DFT results

| compound | symmetry | functional | volume [A^3/atom] | lab value |
|---|---|---|---|---|
| LaRhO₃ (lanthanum rhodium oxide) | R3̄c | DFT-r2SCAN | 12.4 | LaRhO3 (Pnma): volume 12.43 Å³/atom (294 K, diffraction) |